With GGA-PBE, we obtain for tetragonal copper cadmium tin oxide (Cu₂CdSnO₄) (P4mm, No. 99) (remark: doubtful) a net magnetic moment μ of 0.03 μ_B/atom. Calculations on orthorhombic calcium tantalum oxide (Ca₂TaO₄) (Cmce, No. 64) with GGA-PBEsol yield a formation energy from the elements of -2.89 eV atom⁻¹. With r²SCAN, we obtain for TaGe (P63/mmc) a density of electronic states g(E) within roughly 0.2 eV on either side of the Fermi level of 0.783 states/eV per atom and a mean Fermi velocity ⟨vF⟩ of 4.409 10⁵ m/s. Calculations on hexagonal tantalum carbide (P6̄2m, No. 189) with SevenNet-0 (machine-learned potential) yield a Hill-averaged shear modulus GH of 82.57 GPa, a VRH-averaged elastic modulus E of 227.5 GPa, a stiffness matrix element C11 of 390.7 GPa, a stiffness matrix element C12 of 273.7 GPa, a stiffness matrix element C13 of 238.9 GPa and a stiffness matrix element C33 of 517.0 GPa. Experiment gives TaC (Fm-3m) a shear modulus of 221 GPa and a Young's modulus of 537 GPa (room-temperature experiment of Brown et al. 1966).